First-principles data

Within WC, monoclinic Al<sub>2</sub>Ga<sub>3</sub>As<sub>2</sub>Sb<sub>3</sub> (Cm, #8) is found to have an atomic volume of 26.6 Å³ per atom. AsI3 (R-3) (-1% uniaxial strain along [1-100]) was studied in r2SCAN+D3(BJ), where its atomic volume equals 38.3 Å³ per atom. In experiments on unstrained AsI3 (R-3), the volume is 40.19 Å³/atom (diffraction). monoclinic NiFe<sub>4</sub> (C2/m, #12) was studied in DFT (PBE), where its atomic volume equals 11.6 Å³ per atom. GdMn6GaGe5 (P6mm, No. 183) was studied in PBE+U, where its atomic volume equals 14.7 Å³ per atom. Within DFT (LDA), cubic Ni<sub>2</sub>CoFe (Fm-3m, #225) is found to have an atomic volume of 10.4 Å³ per atom. rhombohedral CuNaCl<sub>2</sub> (R-3m, #166) was studied in r2SCAN+rVV10, where its atomic volume equals 18.5 Å³ per atom. cubic SrF<sub>2</sub> (Fm-3m, #225) was studied in SevenNet-0 (machine-learned potential), where its atomic volume equals 16.8 Å³ per atom. When SrF2 (Fm-3m) is measured, the volume is 15.54 Å³/atom (diffraction). Within DFT (r2SCAN), cubic SnHfMg<sub>2</sub>O<sub>6</sub> (Fm-3m, #225) (pressurized to 4.5 GPa) is found to have an atomic volume of 12.6 Å³ per atom. Within MACE-MPA-0 (machine-learned potential), hexagonal RhHfGe (P-62m, #189) (pressurized to 2 GPa) is found to have an atomic volume of 16.5 Å³ per atom. Within revPBE+D3(BJ), hexagonal SnLa<sub>2</sub>N<sub>2</sub>S<sub>2</sub> (P-6m2, #187) is found to have an atomic volume of 20.5 Å³ per atom. tetragonal CSi<sub>3</sub> (P-4m2, #115) (pressurized to 9 GPa) was studied in PET-OMAD-S (machine-learned potential), where its atomic volume equals 13.7 Å³ per atom. Within DFT (PBEsol), orthorhombic AuIrLa<sub>2</sub>Si<sub>2</sub> (Imm2, #44) is found to have an atomic volume of 21.9 Å³ per atom. Within DFT (PBEsol), tetragonal AlCuGeSe<sub>4</sub> (I-4, #82) is found to have an atomic volume of 22.7 Å³ per atom. Within PET-MAD-S 1.6 (machine-learned potential), trigonal Ga<sub>2</sub>YN<sub>3</sub> (P-3m1, #164) is found to have an atomic volume of 11.0 Å³ per atom. InAlO3 (P63/mmc) (-0.5% uniaxial strain along [0001]) was studied in DFT (PBEsol), where its atomic volume equals 10.9 Å³ per atom. orthorhombic MoW<sub>2</sub>S<sub>9</sub> (Cmmm, #65) was studied in DFT (PBE), where its atomic volume equals 28.0 Å³ per atom. fcc Au (pressurized to 4 GPa) was studied in DFT (PBEsol), where its atomic volume equals 16.6 Å³ per atom. Measurements on Au (Fm-3m) at ambient pressure find a volume of 16.96 Å³/atom (diffraction). Within DFT (PBE), tetragonal Y<sub>2</sub>O<sub>3</sub> (P4<sub>2</sub>/mcm, #132) is found to have an atomic volume of 16.3 Å³ per atom. Measurements on Y2O3 (Ia-3) find a volume of 14.81 Å³/atom (diffraction). orthorhombic MoNb<sub>3</sub>O<sub>8</sub> (Cmmm, #65) was studied in DFT (r2SCAN), where its atomic volume equals 11.8 Å³ per atom. Li2CS3 (P63/mcm) was studied in AM05, where its atomic volume equals 16.1 Å³ per atom. Within DFT (r2SCAN), B2 YAu (Pm-3m) is found to have an atomic volume of 23.1 Å³ per atom. Experiment gives it a volume of 22.54 Å³/atom (diffraction). rhombohedral TiZnBr<sub>6</sub> (R-3, #148) was studied in DFT (PBEsol), where its atomic volume equals 25.3 Å³ per atom. Within MACE-MPA-0 (machine-learned potential), Ti2HfO5 (Cm) (-2.4% biaxial strain in the (001) plane) is found to have an atomic volume of 11.9 Å³ per atom. Within DFT (PBEsol), orthorhombic AlIn<sub>2</sub>SbAs<sub>2</sub> (Imm2, #44) is found to have an atomic volume of 28.4 Å³ per atom.